DFT results

PbZrO3 (Amm2), -0.8% (001) biaxial strain by CHGNet 0.3.0+D3(BJ) (machine-learned potential) → volume 14.9 Å^3/atom; vs measured: unstrained PbZrO3 (Amm2): volume = 14.36 Å³/atom (diffraction)
Lu2MnAlO6 (P4/mmm) by PET-OMat-S (machine-learned potential) → volume 10.6 Å^3/atom
Ta2O5 (Pmm2), +2.4% (001) biaxial strain by DFT-PBEsol → volume 12.8 Å^3/atom; vs measured: unstrained Ta2O5 (Pmmm): volume = 12.73 Å³/atom (diffraction)
TaS2 (Pa-3) by SevenNet-0 (machine-learned potential) → volume 18.9 Å^3/atom; vs measured: TaS2 (Fmm2): volume = 35.06 Å³/atom (diffraction)